DFT results

KPtO3 (space group Pn-3)
functional: DFT (r2SCAN)
calculated band gap: 0.00 eV

B20 iron monosilicide
functional: hybrid DFT (HSE06)
calculated band gap: 0.00 eV
experimental value: band gap = 0.06 eV (B20 cubic chiral, single crystal, electrical resistivity)